Calculated properties

With r2SCAN meta-GGA, we obtain for Ni3Cd [Pmm2] (remark: doubtful) an orbital magnetic moment of the most magnetic element of 0.050 μ_B.
In the lab, unstrained Zr3O (R-3c) shows a volume of 17.83 Å³/atom (diffraction). With DFT-LDA, we obtain for Zr3O [R-3c] (+1.5% uniaxial strain along [11-20]) a V/N of 17.2 Å3/atom.
Calculations on rhombohedral NiCaBr$_{6}$ [R$\bar{3}$] with HSE12s yield a calculated band-gap energy of 1.25 eV.
With HSE06 hybrid DFT, we obtain for H2Ca2O3 [P-3m1] (+0.8% uniaxial strain along [11-20]) (remark: doubtful) a m$_{h}$* (harmonic average over directions) of 1.496 mₑ.
With BEEF-vdW, we obtain for PbPd6Bi [P4/mmm] a calculated band-gap energy of 0.00 eV.
With HISS+SOC, we obtain for trigonal Sn$_{3}$Ge$_{2}$Si$_{7}$ [P3m1] (under biaxial strain of -1% in the (11$\bar{2}$0) plane) a calculated lowest direct band-gap energy E$_{dir}$ of 0.876 eV.
Calculations on Cr3Ru5 [Cmmm] (on the lattice of Cr3Ni5) with revTPSS yield a calculated band-gap energy of 0.00 eV.
With DFT (PBEsol), we obtain for monoclinic Al$_{2}$GaInP$_{2}$SbAs [Cm] (under biaxial strain of -3% in the (010) plane) (remark: doubtful: the gap is so narrow that the bands may be inverted) a m$_{h}$* (harmonic average over directions) of 0.258 mₑ.